First-principles data

formula; space group; method; theoretical least direct gap [eV]; measured
BaPb2F6 (barium lead fluoride); Immm, No. 71; hybrid DFT (HSE06); 6.30; -
KLi5Se3 (potassium lithium selenide); P3m1, No. 156; hybrid DFT (HSE06); 3.61; -
MnSiP; Cmce; hybrid DFT (HSE06); 0.91; -
Bi2CdTe4; R-3m; hybrid DFT (HSE06); 0.96; -
CoCu2Sr2O2Se2; I4/mmm, No. 139; hybrid DFT (HSE06); 2.22; -
TlNbV2O8 (thallium niobium vanadium oxide); Pc, No. 7; hybrid DFT (HSE06); 3.52; -
AlHS2; Cc; DFT (r2SCAN); 3.95; -
NbSrO2N; I4cm, No. 108; hybrid DFT (HSE06); 2.87; NbSrO2N (perovskite, I4/mcm): band gap = 1.8 eV (powder, UV-vis diffuse reflectance spectroscopy)
TiOF2; P2/m, No. 10; DFT (r2SCAN); 2.71; -
Cs3Sn2Cl7; I4/mmm; hybrid DFT (HSE06); 1.73; -
ZnGeTe2; P3m1, No. 156; hybrid DFT (HSE06); 1.92; -
Zr2CN4; P-3m1, No. 164; hybrid DFT (HSE06); 3.40; -